Calculations on silicon(IV) oxide (SiO2) (space group I-4) (under biaxial strain of -0.75% in the (110) plane) with Tersoff (force field) yield a mean atomic volume of 16.6 Å³/atom. When unstrained SiO2 (P3221) is measured, the volume is 13.03 Å³/atom (diffraction).
With GGA-PBEsol, we obtain for InAl5 (space group C2/m) a mean atomic volume of 17.8 Å³/atom.
Calculations on Ti5Si3 (space group P63/mcm) with PET-OMat-S (machine-learned potential) yield a mean atomic volume of 15.5 Å³/atom. Measurements on it find a volume of 15.57 Å³/atom (diffraction).
Calculations on Ga4PAsSb2 (space group Pm) with PBE+D3 yield a mean atomic volume of 25.9 Å³/atom.
Calculations on Ba2Bi (space group I4/mmm) with PET-OMAD-S (machine-learned potential) yield a mean atomic volume of 43.2 Å³/atom.
Calculations on titanium(IV) oxide (TiO2) (space group P3221) with GGA-PBE yield a mean atomic volume of 20.2 Å³/atom. Experimentally, TiO2 (P42/mnm) has a volume of 10.40 Å³/atom (diffraction).
Calculations on HfCoSi (space group F-43m) with PET-OMat-S (machine-learned potential) yield a mean atomic volume of 16.1 Å³/atom.
With PET-OMAD-S (machine-learned potential), we obtain for Sr3HfTiO7 (space group I4mm) (uniaxial strain ε = +2.4% along [100]) a mean atomic volume of 13.8 Å³/atom.